Th2BiN2 (space group I4/mmm) (at 1 GPa) was studied in SCAN, where its density of states within about 0.2 eV of the Fermi level equals 0.166 states/eV per atom.

Within rSCAN, ZnCuHf2Si4 (space group P-4m2, #115) is found to have a density of states within about 0.2 eV of the Fermi level of 0.136 states/eV per atom.

Within DFT (PBE), Mo6TaTi (space group P4/mmm, #123) (+2% uniaxial strain along [100]) is found to have a density of states within about 0.2 eV of the Fermi level of 0.590 states/eV per atom, an energy relative to the unstrained cell of 4.145 meV/atom and a uniaxial stress, positive in tension of 4.333 GPa.

RuNiAl2 (space group P4/mmm) was studied in LAK, where its density of states within about 0.2 eV of the Fermi level equals 0.327 states/eV per atom and its mean Fermi velocity equals 5.570 10⁵ m/s.

Within revPBE, Ta (space group Im-3m) is found to have a density of states within about 0.2 eV of the Fermi level of 1.336 states/eV per atom and a mean Fermi velocity of 5.899 10⁵ m/s.

Within DFT (PBEsol), V2Nb2TaN5 (space group R3m, #160) (at 8 GPa) is found to have a density of states within about 0.2 eV of the Fermi level of 0.618 states/eV per atom.

MnWO4 (space group Cmmm, #65) was studied in DFT (PBEsol), where its density of states within about 0.2 eV of the Fermi level equals 0.331 states/eV per atom, its spin polarisation near the Fermi level equals 39.09 % and its largest spin moment on one atom equals 3.694 μB. Experimentally, MnWO4 (P2/c) has an ordered moment of 4.6 μB (for Mn, at a low temperature, by neutron powder diffraction, on a polycrystal).

WC-type MoP (-1% uniaxial strain along [11-20]) was studied in DFT (PBE), where its density of states within about 0.2 eV of the Fermi level equals 0.376 states/eV per atom, its mean Fermi velocity equals 6.388 10⁵ m/s, its energy relative to the unstrained cell equals 1.263 meV/atom and its uniaxial stress, positive in tension equals -2.799 GPa.

Within RPBE, Nb2TaC3 (space group I4/mmm, #139) (on the lattice of TaNb2N3) is found to have a density of states within about 0.2 eV of the Fermi level of 0.284 states/eV per atom.

Within DFT (PBEsol), SnGeSe4 (space group Cmmm) is found to have a density of states within about 0.2 eV of the Fermi level of 0.491 states/eV per atom.

Within DFT (r2SCAN), PbCu2NP (space group P4/mmm, #123) (at 6 GPa) is found to have a density of states within about 0.2 eV of the Fermi level of 0.537 states/eV per atom.

Within DFT (PBE), face-centered cubic Co is found to have a density of states within about 0.2 eV of the Fermi level of 1.192 states/eV per atom, a mean Fermi velocity of 3.697 10⁵ m/s, a spin polarisation near the Fermi level of -74.44 %, a shear modulus (Hill average) of 100.7 GPa, a Young's modulus (Hill average) of 260.8 GPa and an elastic constant C11 of 290.0 GPa. When it is measured, the Young's modulus is 199.7 GPa (β (fcc), 298 K) and the C11 is 225 GPa (298 K). When Co (P63/mmc) is measured, the shear modulus is 77.47 GPa (averaged experimental value referred to 0 K).

Within LAK, Al6Pt3Co (space group P3m1, #156) (+1.6% biaxial strain in the (0001) plane) is found to have a density of states within about 0.2 eV of the Fermi level of 0.329 states/eV per atom.

Within DFT-LDA, BiSc2InN4 (space group P4/mmm) is found to have a density of states within about 0.2 eV of the Fermi level of 0.120 states/eV per atom.

half-Heusler NiTiSb was studied in AM05, where its density of states within about 0.2 eV of the Fermi level equals 1.077 states/eV per atom and its mean Fermi velocity equals 2.522 10⁵ m/s.

Pb3Y (space group Pm-3m, #221) was studied in PW91, where its density of states within about 0.2 eV of the Fermi level equals 0.616 states/eV per atom, its shear modulus (Hill average) equals 9.30 GPa, its Young's modulus (Hill average) equals 26.29 GPa, its elastic constant C11 equals 54.59 GPa, its elastic constant C12 equals 48.07 GPa and its elastic constant C44 equals 18.14 GPa.

A15 Cr3Ge was studied in DFT (PBEsol), where its density of states within about 0.2 eV of the Fermi level equals 0.746 states/eV per atom.

Within DFT (r2SCAN), Al3Pt2 (space group P-3m1, #164) is found to have a density of states within about 0.2 eV of the Fermi level of 0.164 states/eV per atom.

A 2D sheet of Zr4S5Te2Se was studied in DFT (PBE) (remark: doubtful), where its density of states within about 0.2 eV of the Fermi level equals 0.093 states/eV per atom.

C38-type AlMnGe was studied in DFT (PBE), where its density of states within about 0.2 eV of the Fermi level equals 0.498 states/eV per atom, its spin polarisation near the Fermi level equals -12.61 % and its largest spin moment on one atom equals 1.992 μB. In the lab, it shows an ordered moment of 1.7 μB (Cu2Sb type, for Mn, M(I) site).

A sheet of NbSe2 was studied in DFT (PBE), where its density of states within about 0.2 eV of the Fermi level equals 0.913 states/eV per atom.

Within AM05, MnTiSr2O6 (space group P4/mmm, #123) (on the lattice of Ca2TiMnO6) (remark: doubtful) is found to have a density of states within about 0.2 eV of the Fermi level of 0.101 states/eV per atom and a spin polarisation near the Fermi level of 89.13 %.

Within r2SCAN+D3(BJ), 1T-HfTe2 (space group P-3m1) is found to have a density of states within about 0.2 eV of the Fermi level of 0.158 states/eV per atom and a mean Fermi velocity of 3.666 10⁵ m/s.

Within DFT (PBEsol), CuCaO2 (space group P4/mmm, #123) (+3.6% biaxial strain in the (001) plane) is found to have a density of states within about 0.2 eV of the Fermi level of 0.200 states/eV per atom and a mean Fermi velocity of 6.047 10⁵ m/s.